{"formula": "monoclinic AlCuCl4", "sg": "P2/m, No. 10", "case": "uniaxially strained by -2.4% along [100]", "measured": "unstrained AlCuCl4 (Pna21): volume 25.06 Å³/atom (293 K, diffraction)", "xc": "PBE+D4", "average volume per atom [Å^3/atom]": 20}
{"formula": "trigonal NbZrHfN3", "sg": "P-3m1, No. 164", "case": "(0001)-plane biaxial strain: +3%", "xc": "PBEsol", "a [Å]": 3.263, "unit-cell edge length c [Å]": 15.06, "D_calc [g/cm³]": 9.675, "avg. NN distance r_NN [Å]": 2.247, "shortest N nearest-neighbour distance [Å]": 2.231, "longest N bond length in the first coordination shell [Å]": 2.310}